First-principles data

When KBaTlGe in F-43m is calculated with r2SCAN, the volume is 33.9 Å³ per atom.

We ran r2SCAN+rVV10 on MgGaSiAs3 in Cc, No. 9 and found that its volume is 23.1 Å³ per atom.

When CsEr2TaW2O12 in C2/c is calculated with PBE0, the volume is 20.6 Å³ per atom.

We ran r2SCAN+rVV10 on Cu3TiTe3I in R3m and found that its volume is 26.1 Å³ per atom.

When BNH2 in Pmc2_1, No. 26 is calculated with r2SCAN+rVV10, the volume is 8.8 Å³ per atom. Experiment gives BNH2 (P43212) a volume of 10.14 Å³/atom (diffraction).

We ran r2SCAN+rVV10 on In3GaSeS3 in Pm, No. 6 and found that its volume is 23.6 Å³ per atom.

We ran r2SCAN on Be2Al3BS8 in P1, No. 1 and found that its volume is 18.0 Å³ per atom.

We ran r2SCAN on Os7RhSi8 in R3, No. 146 and found that its volume is 13.4 Å³ per atom.

We ran HSE06+D3 on GaTeCl in Pnnm, No. 58 and found that its volume is 27.8 Å³ per atom. In experiments on it, the volume is 28.80 Å³/atom (diffraction).

When Ga2Si2O7 in P-1, No. 2 is calculated with r2SCAN, the volume is 11.0 Å³ per atom.

When Sc3RhO6 in R-3, No. 148 is calculated with r2SCAN, the volume is 11.6 Å³ per atom.

When Bi2MnO4 in Imm2, No. 44 is calculated with r2SCAN+U, the volume is 15.0 Å³ per atom.